Al2CoMn (P4/mmm) by GGA-PBEsol -> volume 11.8 Å³/atom
TiSi4C5 (R3m), -1% uniaxial strain along [1-100] by GFN1-xTB (tight binding) -> volume 11.2 Å³/atom
Al3NiLu3Ge2 (P-62m) by GGA-PBEsol -> volume 17.8 Å³/atom
Sn2CdPbSe4 (P2/m) by PET-OMAD-S (machine-learned potential) -> volume 25.9 Å³/atom
CS2 (P42/mnm) by rVV10 -> volume 25.6 Å³/atom
SnAuNi2 (Ama2), at 4 GPa by r²SCAN -> volume 14.3 Å³/atom
W3Se5Te (Cm) by GFN1-xTB (tight binding) (remark: doubtful: it relaxed to a cell whose proportions differ from the given one's by over 8%) -> volume 18.9 Å³/atom
CuAg2NiO4 (P2/m) by r²SCAN -> volume 11.5 Å³/atom
ZnTe (P63/mmc) by PET-OMAD-S (machine-learned potential) -> volume 23.0 Å³/atom [expt.: ZnTe (F-43m): volume = 28.22 Å³/atom (diffraction)]
NbSrPSe2 (P4/mmm) by r²SCAN -> volume 25.2 Å³/atom
MoZr2Ge2 (P4/mbm), +3% biaxial strain in the (100) plane by MACE-MPA-0 (machine-learned potential) -> volume 18.5 Å³/atom
CuRuW2Nb4 (R-3m) by HSE -> volume 16.1 Å³/atom